Q: What does SCAN+rVV10 give for trigonal WTiSi3C5 (P3m1) (uniaxial strain ε = -1.6% along [11-20])?
A: The computed VBM–CBM gap is 0.00 eV.

Q: What does DD-r2SCANH give for α-ZnP2 (P43212) (+4.5% shear strain between [001] and [100])?
A: The computed VBM–CBM gap is 2.20 eV.
In the lab, unstrained ZnP2 (P41212) shows a band gap of 2.21 eV (optical spectra).

Q: What does HSE06 give for Ba2STe (R3m)?
A: The computed VBM–CBM gap is 2.45 eV.

Task: estimate the HISS result for monoclinic In2Ga2STe3 (Pm).
Answer: computed VBM–CBM gap 1.21 eV

Task: estimate the HSE06 result for SiGe (Pmma).
Answer: computed VBM–CBM gap 0.94 eV
As measured, Si0.5Ge0.5 (alloy, amorphous) has an optical gap of 1.43 eV (film, hydrogenated a-Si,Ge:H, about 50 at.% Ge, magnetron sputtered, Tauc plot).

Q: What does HISS give for Y3Pt2Zn (P4/mmm)?
A: The computed VBM–CBM gap is 0.00 eV.

Q: What does HSE06 give for rhombohedral BeZnTe2 (R3m) ((0001) biaxial strain, ε = -1.2%)?
A: The computed VBM–CBM gap is 2.47 eV.

Task: estimate the r2SCAN50 result for monoclinic Au2Al2SSe3 (C2).
Answer: computed VBM–CBM gap 5.04 eV

Q: What does LAK give for GaAl3N3As (P3m1) (-2.4% biaxial strain in the (0001) plane)?
A: The computed VBM–CBM gap is 0.00 eV.

Task: estimate the RS-DDH result for tetragonal BaSrCa2As2O (I4mm).
Answer: computed VBM–CBM gap 1.56 eV

Q: What does DD-RSH-CAM give for LaAuO3 (Ama2)?
A: The computed VBM–CBM gap is 4.60 eV.

Q: What does r2SCAN-L give for AlScN2 (C2/m)?
A: The computed VBM–CBM gap is 1.01 eV.

Task: estimate the r2SCAN+SOC result for monoclinic Sr2Pd2Au2Si3Ge (C2).
Answer: computed VBM–CBM gap 0.00 eV

Q: What does HSE06 give for orthorhombic MgCdSeTe (I212121)?
A: The computed VBM–CBM gap is 2.15 eV.

Task: estimate the HSE06 result for trigonal HfMoInN (P-3m1).
Answer: computed VBM–CBM gap 0.00 eV

Q: What does HSE06 give for monoclinic ScHfTi2N4 (P2/m)?
A: The computed VBM–CBM gap is 0.00 eV.

Q: What does GW (G0W0 from r2SCAN) give for tetragonal CdZnSSe (P-4m2)?
A: The computed VBM–CBM gap is 2.19 eV.
Measurements on Cd0.5Zn0.5S0.5Se0.5 (wurtzite, P63mc) find a band gap of 2.43 eV (film, 300 K, optical transmission).

Q: What does HSE06 give for CoAu2CuSn2 (Immm) (+1.5% uniaxial strain along [100], other dimensions held) (remark: not the ground state)?
A: The computed VBM–CBM gap is 0.00 eV.

Q: What does HISS give for tetragonal Sb2Al3P5 (I-4m2) (under 3 GPa)?
A: The computed VBM–CBM gap is 0.00 eV.

Q: What does HSE06 give for orthorhombic Hg4SeTe3 (Amm2)?
A: The computed VBM–CBM gap is 0.00 eV.

Task: estimate the HISS+SOC result for tetragonal NiAuSn (I4/mmm) (uniaxial strain ε = +1.5% along [100]).
Answer: computed VBM–CBM gap 0.00 eV

Q: What does HSE06 give for FeB (Cmcm) (+6.75% shear strain between [100] and [001])?
A: The computed VBM–CBM gap is 0.00 eV.
In the lab, unstrained FeB (Pnma) shows a band gap of 0 eV (a metal, no gap).

Task: estimate the RS-DDH result for CuCNTe (P63mc).
Answer: computed VBM–CBM gap 2.66 eV

Q: What does HSE06 give for monoclinic FrAu3SeS (Cm)?
A: The computed VBM–CBM gap is 2.53 eV.